Computed values

1. In2Ga5N7 (I-4m2): GFN1-xTB (tight binding) (remark: without LO-TO splitting) top optical phonon 490 cm⁻¹
2. TiInO3 (R3c): PET-OMat-S (machine-learned potential) (remark: without LO-TO splitting) top optical phonon 613 cm⁻¹
3. CdTe, +1% [111] uniaxial strain, lateral dimensions fixed: bond-order (force field) (remark: without LO-TO splitting) top optical phonon 182 cm⁻¹ [measured: unstrained CdTe (F-43m): highest zone-centre phonon 141 cm⁻¹ (Raman scattering)]
4. BPS4 (I222), (001) in-plane biaxial strain of +2.4%: rev-vdW-DF2 (remark: without LO-TO splitting) top optical phonon 694 cm⁻¹
5. ordered YSc0.5In0.5N2 (I4/mmm): SevenNet-l3i5 (machine-learned potential) (remark: without LO-TO splitting) top optical phonon 501 cm⁻¹
6. RuPt2NiGe4 (Pm): PET-OMat-S (machine-learned potential) (remark: without LO-TO splitting) top optical phonon 261 cm⁻¹
7. ScN (Fm-3m), on the lattice of InN: GGA-PBEsol (remark: without LO-TO splitting) top optical phonon 183 cm⁻¹ [measured: ScN (Fm-3m): highest zone-centre phonon 340.7 cm⁻¹ (film, spectroscopic ellipsometry)]
8. TiW3CN3 (P3m1): PET-OMat-S (machine-learned potential) (remark: without LO-TO splitting) top optical phonon 701 cm⁻¹
9. Na2NdBiSb (P4/nmm): PET-OMat-S (machine-learned potential) (remark: without LO-TO splitting) top optical phonon 287 cm⁻¹
10. RhCu3 (Cmmm): PET-OMAD-S (machine-learned potential) (remark: without LO-TO splitting) top optical phonon 274 cm⁻¹
11. w-BN (P63mc): r²SCAN (remark: without LO-TO splitting) top optical phonon 1143 cm⁻¹ [measured: BN (hexagonal layered (h-BN), P63/mmc): highest zone-centre phonon 1365 cm⁻¹ (powder, Raman spectroscopy)]
12. WAl (Cmmm): PET-OMAD-S (machine-learned potential) (remark: without LO-TO splitting) top optical phonon 353 cm⁻¹